tetragonal EuTiO3: calculated and measured properties

Lattice constant c. Measurements give 7.816 Å (tetragonal perovskite, 100 K, synchrotron powder XRD) and 7.816 Å (tetragonal perovskite, 100 K, high-resolution powder x-ray diffraction). Calculations give 7.849 Å with GGA-PBEsol, 7.779 Å with DFT-LDA and 7.921 Å with PBE+U.

Net moment. In the lab it is 1.346 μB (saturation moment per atom, perovskite, slightly tetragonal at low temperature, powder, SQUID magnetometry) and 1.386 μB (saturation moment per atom, powder, in a saturating field, 1.3 K, saturation magnetisation above 1.4 T). Calculations give 0 μB/atom with PBE+U, 0 μB/atom with HSE06 hybrid DFT, 1.4 μB/atom with HSEsol, 0 μB/atom with r2SCAN meta-GGA, 1.361 μB/atom with GGA-PBEsol, 1.4 μB/atom with PBEsol+U, 1.357 μB/atom with DFT-LDA and 0 μB/atom with GGA-PBE.

Bulk modulus. Measurements give 190.3 GPa (powder, 295 K, synchrotron diffraction in a diamond anvil cell). Calculations give 176 GPa with GGA-PBE.

Lattice constant a. Experiment gives 5.512 Å (tetragonal perovskite, 100 K, synchrotron powder XRD). Calculations give 5.429 Å with GGA-PBEsol, 5.547 Å with PBE+U and 5.368 Å with DFT-LDA.